Calculated properties

Q: What does PBEsol, quasi-harmonic to first order give for K2AcClF4 (P4/mmm)?
A: The PBEsol coefficient of linear thermal expansion (CLTE) at 300 K, averaged over the three axes is 36.5 ×10⁻⁶ K⁻¹ and the average Grüneisen parameter at 300 K (PBEsol) is 1.70.

Task: estimate the PBEsol result for USnTe (P4/nmm).
Answer: volume per atom 26.0 Å^3/atom
As measured, it has a volume of 27.61 Å³/atom (diffraction).

Task: estimate the r²SCAN, of the electrons alone, at long wavelengths result for Cs2LiYCl6 (P-3m1).
Answer: refractive index anisotropy (Δn) 0.021 and optical index n 1.663
In the lab, Cs2LiYCl6 (Fm-3m) shows a refractive index of 1.81 (at 305 nm).

Q: What does r2SCAN give for Li3Pd2Pt (R-3c)?
A: The room-temperature resistivity is 4.1 uOhm cm.

Q: What does rev-vdW-DF2 give for Hf2SeBr5 (Amm2)?
A: The chain binding energy is 134 meV/Å.

Task: estimate the HSE06 result for MgCdAs4 (F222).
Answer: formation energy -0.27 eV atom⁻¹

Q: What does r2SCAN give for CaMg3Si4P8 (P-4)?
A: The net magnetic moment μ is 0.00 μB/atom.

Task: estimate the r2SCAN result for ZnNbN2 (R3m).
Answer: volume per atom 11.2 Å^3/atom